{"formula": "Al2 Ni1 Ta1", "sg": "I4̄m2, no. 119", "case": "(100) surface plane, film thickness 3.8 Å", "xc": "vdW-DF2", "remark": "doubtful", "near-Fermi-level density of states (DOS, window half-width ≈ 0.2 eV) [states/eV per atom]": 0.595}
{"formula": "Re2SiGe", "sg": "P21", "xc": "GGA-PBE", "near-Fermi-level density of states (DOS, window half-width ≈ 0.2 eV) [states/eV per atom]": 0.681}
{"formula": "Hf1 S2 Ta1 Te2", "sg": "P2/m, no. 10", "xc": "rVV10", "near-Fermi-level density of states (DOS, window half-width ≈ 0.2 eV) [states/eV per atom]": 0.485}
{"formula": "SrCu2Sb2", "sg": "P4/nmm", "xc": "DFT-LDA", "near-Fermi-level density of states (DOS, window half-width ≈ 0.2 eV) [states/eV per atom]": 0.327}
{"formula": "Ge1 Sb1 Zr1", "sg": "P4/nmm, no. 129", "xc": "GGA-PBE", "near-Fermi-level density of states (DOS, window half-width ≈ 0.2 eV) [states/eV per atom]": 0.344}
{"formula": "B2 Y1", "case": "(112̄0)-oriented film, ca. 12 Å thick", "xc": "r²SCAN", "near-Fermi-level density of states (DOS, window half-width ≈ 0.2 eV) [states/eV per atom]": 0.346}
{"formula": "Si4 Ta1 Zr1", "sg": "F222, no. 22", "case": "(110) surface plane, film thickness 8.5 Å", "xc": "GGA-PBE", "near-Fermi-level density of states (DOS, window half-width ≈ 0.2 eV) [states/eV per atom]": 0.492}
{"formula": "Ag1 Co1", "sg": "P6̄m2, no. 187", "case": "(112̄0) surface plane, film thickness 6.7 Å", "xc": "GGA-PBEsol", "near-Fermi-level density of states (DOS, window half-width ≈ 0.2 eV) [states/eV per atom]": 1.137, "DOS spin polarization near EF [%]": -76.80, "largest single-site spin moment (m_max) [Bohr magnetons]": 1.776}
{"formula": "Fe3 Sn1", "sg": "P6₃/mmc, no. 194", "xc": "DFT-LDA", "near-Fermi-level density of states (DOS, window half-width ≈ 0.2 eV) [states/eV per atom]": 0.788, "DOS spin polarization near EF [%]": -31.62, "largest single-site spin moment (m_max) [Bohr magnetons]": 2.073, "measured": "ordered moment 2.2 μB (for Fe, saturation magnetisation)"}
{"formula": "Ni1 Ru1 Si4", "sg": "R3̄m, no. 166", "case": "(112̄0) surface plane, film thickness 3.9 Å", "xc": "GGA-PBE", "remark": "doubtful", "near-Fermi-level density of states (DOS, window half-width ≈ 0.2 eV) [states/eV per atom]": 0.319}
{"formula": "ThAg2", "sg": "P6/mmm", "xc": "r2SCAN+SOC", "remark": "doubtful", "near-Fermi-level density of states (DOS, window half-width ≈ 0.2 eV) [states/eV per atom]": 0.491}
{"formula": "Mo1 Re1 S4", "sg": "Cm, no. 8", "case": "two-dimensional (2D) nanosheet, layer number N = 1", "xc": "DFT-LDA", "near-Fermi-level density of states (DOS, window half-width ≈ 0.2 eV) [states/eV per atom]": 0.482}
{"formula": "Ag2 Au3", "case": "(001)-oriented film, slab thickness ca. 7 Å, Miller indices {110} referred to the underlying cubic lattice", "xc": "AM05", "near-Fermi-level density of states (DOS, window half-width ≈ 0.2 eV) [states/eV per atom]": 0.273}
{"formula": "Ag1 Al3", "sg": "C2/m, no. 12", "case": "(010) surface plane, film thickness 5.9 Å", "xc": "PBE+D3(BJ)", "near-Fermi-level density of states (DOS, window half-width ≈ 0.2 eV) [states/eV per atom]": 0.607}
{"formula": "Au4 Hf1 Zr1", "sg": "C2/m, no. 12", "case": "(100) surface plane, film thickness 4.4 Å", "xc": "GGA-PBEsol", "near-Fermi-level density of states (DOS, window half-width ≈ 0.2 eV) [states/eV per atom]": 0.954}
{"formula": "rammelsbergite (NiAs₂)", "sg": "Pnnm, no. 58", "case": "(001) surface plane, film thickness 8.9 Å", "xc": "r²SCAN", "near-Fermi-level density of states (DOS, window half-width ≈ 0.2 eV) [states/eV per atom]": 0.468}